According to PET-OMat-S (machine-learned potential), TaNbP2 in P3m1 has a lowest optical phonon at the zone centre (negative if imaginary) of -70.07 cm⁻¹.
At the PBE+D3 level, Rb6BiAs in #123 (at 3 GPa) shows a mean electron effective mass of 0.13 electron masses.
At the r2SCAN meta-GGA level, Sn3Ge3As8 in R3 (-3% uniaxial strain along [0001]) shows a volume of 25.0 Å³ per atom.
According to PBE+D3(BJ), InBNSb in P3m1 has a formation energy of 0.14 eV per atom.
According to DFT (PBE), Mg2ZrSiO6 in #146 has a formation energy of -2.83 eV per atom.
At the MACE-MPA-0 (machine-learned potential) level, YMn2Ge2C in #123 shows a bulk modulus of 144 GPa.
At the MACE-MPA-0 (machine-learned potential) level, LiLaP2O7 in I-4m2 shows a lowest optical phonon at the zone centre (negative if imaginary) of 110.2 cm⁻¹.
At the DFT (PBE) level, tausonite (SrTiO3) shows a computed band gap of 1.78 eV. Experimentally, it has a band gap of 3.2 eV (powder, photoelectrochemical photocurrent spectrum).
At the r2SCAN meta-GGA level, a 2D sheet of In6Se5S (-1% uniaxial strain along a shortest lattice vector) shows an ionization potential of 6.31 eV.
According to r2SCAN+D3(BJ), VSnS2Se2 in P3m1 (+0.8% biaxial strain in the (0001) plane) has a lattice constant a of 3.604 Å, a lattice constant c of 11.83 Å, a density of 4.890 g/cm³, a mean distance to the nearest neighbour of 2.525 Å, a shortest distance from V to its first shell of neighbours of 2.400 Å and a longest distance from V to its first shell of neighbours of 2.581 Å.
At the rev-vdW-DF2 level, hexagonal BN (-1.5% biaxial strain in the (0001) plane) (remark: doubtful) shows a hole mass (harmonic mean over directions) of 0.953 m_e.
According to WC, BiNi in #194 (on the lattice of BiPd) has a density of states within about 0.2 eV of the Fermi level of 0.760 states/eV per atom, a mean Fermi velocity of 5.341 10⁵ m/s and a largest spin moment on one atom of 0.000 μB.
At the SCAN level, KFe2Sb2 in #139 (on the lattice of KFe2As2) (remark: doubtful) shows a density of states within about 0.2 eV of the Fermi level of 0.300 states/eV per atom.
At the DFT (PBE) level, D023 Pd3In (started as I4/mmm (form 1)) (remark: doubtful) shows a density of states within about 0.2 eV of the Fermi level of 0.351 states/eV per atom.
At the PBE+D3 level, perovskite CsCdF3 (+2.4% uniaxial strain along [001]) (remark: doubtful) shows a hole mass (harmonic mean over directions) of 1.125 m_e.
According to optB88-vdW, CoAl2O4 in #227 (-3.6% uniaxial strain along [110]) has a largest spin moment on one atom of 2.526 μB. Measurements on unstrained CoAl2O4 (spinel, Fd-3m) find an ordered moment of 1.9 μB (for Co, 3 K, neutron powder diffraction).
According to DFT (PBE), NiAu2O4 in #88 (+1% biaxial strain in the (001) plane) has a strain normal to the (001) plane of -0.947 %.
At the HSE06@PBE level, SnGeSi2O8 in #6 (+2% biaxial strain in the (001) plane) shows a computed smallest direct gap of 3.951 eV.
According to rev-vdW-DF2, Ge2BiSbTe5 in R3m (-1.5% biaxial strain in the (0001) plane, other dimensions held) has an energy relative to the unstrained cell of 4.620 meV/atom and a mean in-plane stress, positive in tension of -1.464 GPa.
At the PW91 level, TlAlH4 in #140 (+4.5% biaxial strain in the (001) plane) shows an energy relative to the unstrained cell of 7.410 meV/atom and a mean in-plane stress, positive in tension of 2.318 GPa.
At the DFT-LDA level, InAl3N4 in Cm shows a computed band gap of 2.49 eV.
At the PBE+D3(BJ) level, 1T-HfS2 shows a static dielectric constant of 30.4. Experiment gives it a static permittivity of 23.1 (CdI2 type, in the basal plane, 298 K, infrared reflectance).
According to rSCAN, GeTiSe4 in Cmmm (remark: doubtful: it includes the strain energy of another functional's geometry) has a formation energy of -0.54 eV per atom.
At the PBE+D3(BJ) level, In2TeP in #74 (at 8 GPa) shows a volume of 22.3 Å³ per atom.
At the DFT (PBEsol) level, SrY2CoO5 in #71 (spins alternating (110) planes) shows a net magnetic moment of 0.00 μB per atom.
According to LAK, Pb2TaSnO6 in P4/mmm has a density of states within about 0.2 eV of the Fermi level of 0.381 states/eV per atom.
According to r2SCAN meta-GGA, LaLuAl2O6 in #121 (on the lattice of LaBiAl2O6) has a computed smallest direct gap of 4.320 eV.
At the DFT (PBEsol) level, Pb3Zr2O7 in #139 (on the lattice of Ba3Zr2O7) shows a computed smallest direct gap of 1.966 eV.
According to HSE06@PBE, Mg2ZnO3 in #47 has a computed band gap of 4.31 eV.
At the DFT (PBEsol) level, hcp Ru in P63/mmc (+3% biaxial strain in the (10-10) plane, other dimensions held) shows a density of states within about 0.2 eV of the Fermi level of 0.897 states/eV per atom and a mean Fermi velocity of 6.135 10⁵ m/s.
According to DFT (PBEsol), Li2MnO2F in #9 (+2% biaxial strain in the (001) plane) has a net magnetic moment of 0.67 μB per atom.
At the r2SCAN meta-GGA level, Sb2SiWO8 in Pm (remark: doubtful: it includes the strain energy of another functional's geometry) shows a formation energy of -1.94 eV per atom.